Calculated properties

In experiments on Cu2MnIn (Fm-3m), the saturation moment per atom is 1 μB (moment per Mn).
Q: What does DFT (PBEsol) give for full-Heusler Cu2MnIn?
A: The magnetic moment is 0.91 Bohr magnetons per atom.

As measured, K2S (Fm-3m) has a cohesive energy of 2.89 eV per atom (heats of formation).
Q: What does diffusion Monte Carlo give for antifluorite K2S (on the r2SCAN+rVV10 structure)?
A: The atomisation energy per atom is 2.88 eV atom⁻¹.

In the lab, GaAsO4 (P3121) shows a formation enthalpy of -240.6 kcal/mol (298 K).
Q: What does revPBE give for α-quartz-type GaAsO4 (space group P3121)?
A: The formation enthalpy is -1.35 eV atom⁻¹.

Task: estimate the DFT (PBEsol) result for K3SbS4 (space group Cmc21).
Answer: formation enthalpy -0.90 eV atom⁻¹

Task: estimate the DFT (r2SCAN) result for AgPd(IO3)3 (space group P-1).
Answer: atomisation energy per atom 2.91 eV atom⁻¹

Measurements on CaMn2O4 (Pbcm) find an ordered moment of 3.6 μB (orthorhombic, for Mn, 4.2 K).
Task: estimate the r²SCAN0 result for the calcium manganese oxide CaMn2O4 (space group Pbcm).
Answer: Mn spin moment 3.32 μB

Measurements on Li2O (Fm-3m) find a formation enthalpy of -596.9 kJ/mol (298 K).
Q: What does PBE0 give for alpha-Li2O?
A: The formation enthalpy is -1.90 eV atom⁻¹.

Q: What does LC-ωPBE give for the cesium arsenide Cs3As (space group P63cm) (on the r2SCAN+rVV10 structure)?
A: The calculated VBM–CBM gap is 4.70 eV.

Q: What does PBE+D3 give for the manganese tungsten oxide MnWO4 (space group P2/c) (remark: D3 may have made this false; the highest polar mode's)?
A: The TO(Γ) frequency is 782 cm^-1.

Q: What does vdW-DF-cx give for C15 TaV2 (space group Fd-3m)?
A: The C33 is 270 GPa, the C44 is 31.3 GPa and the C66 is 31.3 GPa.

Q: What does revPBE+D3 give for LiSrAl3N4 (space group P-1)?
A: The volume is 11.3 Å^3/atom.

Experiment gives ZrSnS3 (Pnma) a highest zone-centre phonon of 331.5 cm⁻¹ (single crystal, 5 K, Raman).
Task: estimate the BEEF-vdW result for the zirconium tin sulfide ZrSnS3 (space group Pnma) (remark: without LO-TO splitting).
Answer: highest-frequency Γ mode without LO–TO splitting 320 cm^-1

Task: estimate the rVV10 result for Ta2AlC MAX phase (space group P63/mmc).
Answer: C33 324 GPa, C44 150 GPa and C66 106 GPa

Task: estimate the rVV10 result for cubic Laves phase LuAl2.
Answer: volume 19.2 Å^3/atom

Task: estimate the DFT (PBEsol) result for the palladium chromium oxide PdCrO2 (space group R-3m).
Answer: C33 552 GPa, C44 52.6 GPa and C66 56.4 GPa

Q: What does r²SCAN0 give for rock-salt LaN?
A: The calculated min. direct gap is 1.63 eV.